Simulation summary

Q: What does r²SCAN give for SSe7Sn4 [#5] (on the lattice of Ge4SSe7)?
A: The mean electron effective mass is 0.21 electron masses.

Task: estimate the rev-vdW-DF2 result for S4SnW [#31].
Answer: lattice constant a 3.450 Å, lattice constant b 6.586 Å, lattice constant c 11.36 Å, density 5.542 g/cm³ and mean distance to the nearest neighbour 2.420 Å

Task: estimate the MACE-MPA-0 (machine-learned potential) result for Ge2MoNiPd2 [#115].
Answer: bulk modulus 147 GPa

Measurements on BaO3Zr (Pm-3m) find a volume of 14.73 Å³/atom (diffraction).
Q: What does rigid-ion Morse (force field) give for cubic perovskite BaO3Zr?
A: The volume is 14.8 Å³ per atom.

In the lab, PtSb (P63/mmc) shows a volume of 20.10 Å³/atom (diffraction).
Q: What does GGA-PBE give for stumpflite (PtSb)?
A: The volume is 21.4 Å³ per atom.

Task: estimate the GGA-PBE result for BaPt5 [#191] (-0.5% biaxial strain in the (0001) plane).
Answer: density of states within about 0.2 eV of the Fermi level 0.665 states/eV per atom, energy relative to the unstrained cell 0.779 meV/atom and mean in-plane stress, positive in tension -1.037 GPa

Q: What does WC give for Al4P3Sb [#8] (+1.2% shear strain between [010] and [001]) (remark: doubtful)?
A: The mean electron effective mass is 0.32 electron masses.

Q: What does GGA-PBEsol give for GeO4Si [#14] (+1.5% uniaxial strain along [001])?
A: The longest distance from Si to its first shell of neighbours is 1.851 Å and the mean transverse strain is -0.403 %.

Task: estimate the GGA-PBE result for Pb6SSe3Te2 [Pm] (remark: doubtful: it includes the strain energy of another functional's geometry).
Answer: formation energy -0.48 eV per atom

Q: What does r²SCAN give for AgNb [#129] (+1% biaxial strain in the (001) plane, other dimensions held)?
A: The mean distance to the nearest neighbour is 2.808 Å, the shortest distance from Ag to its first shell of neighbours is 2.830 Å and the longest distance from Ag to its first shell of neighbours is 3.456 Å.

Task: estimate the PET-OMat-S (machine-learned potential) result for NiPTm [#216].
Answer: formation energy -0.98 eV per atom

Q: What does GGA-PBEsol give for Hg2STe [#123] (at 1 GPa)?
A: The volume is 23.7 Å³ per atom.

Q: What does GGA-PBE give for BN2Sb [#187]?
A: The density of states within about 0.2 eV of the Fermi level is 0.469 states/eV per atom and the mean Fermi velocity is 4.562 10⁵ m/s.

Task: estimate the GGA-PBEsol result for AsBaCdF [#129] (on the lattice of BaCdPF) (remark: doubtful).
Answer: mean electronic relative permittivity 8.395 and long-wavelength refractive index (mean over directions) 2.897

Task: estimate the GGA-PBEsol result for O2SeSr3 [#139] (on the lattice of Ba3O2Se).
Answer: calculated band gap 1.94 eV

Q: What does HSE06@PBE give for Al2B2N3P [#25] (at 2 GPa)?
A: The calculated band gap is 2.18 eV.

Q: What does GGA-PBEsol give for HfO8Zr3 [#121]?
A: The calculated band gap is 4.09 eV.

Q: What does CHGNet 0.3.0 (machine-learned potential) give for an isolated sheet of I2Pb (-1% biaxial strain in its plane) (remark: without LO-TO splitting)?
A: The highest zone-center phonon frequency is 69 cm⁻¹.

Task: estimate the MACE-MPA-0 (machine-learned potential) result for AlBi2FeO6 [#123].
Answer: lowest optical phonon at the zone centre (negative if imaginary) -198.2 cm⁻¹

Task: estimate the GGA-PBE result for Ba2O6TaTi [#123] (remark: doubtful: it includes the strain energy of another functional's geometry).
Answer: formation energy -3.16 eV per atom

Task: estimate the BLYP result for HfNi3Zr2 [#38] (+3.6% uniaxial strain along [100]).
Answer: density of states within about 0.4 eV of the Fermi level 0.822 states/eV per atom

When unstrained BaBi2Mg2 (P-3m1) is measured, the volume is 33.63 Å³/atom (diffraction).
Task: estimate the revPBE+D3(BJ) result for BaBi2Mg2 [#164] (+2.4% uniaxial strain along [0001]).
Answer: volume 34.4 Å³ per atom

Task: estimate the LDA result for CSeTe3 [#8] (on the lattice of CTe3S).
Answer: density of states within about 0.2 eV of the Fermi level 0.289 states/eV per atom

Experiment gives unstrained NaSn2As2 (R-3m) a volume of 25.55 Å³/atom (diffraction).
Q: What does r²SCAN give for NaSn2As2 [R-3m] (-0.75% biaxial strain in the (0001) plane)?
A: The volume is 25.6 Å³ per atom.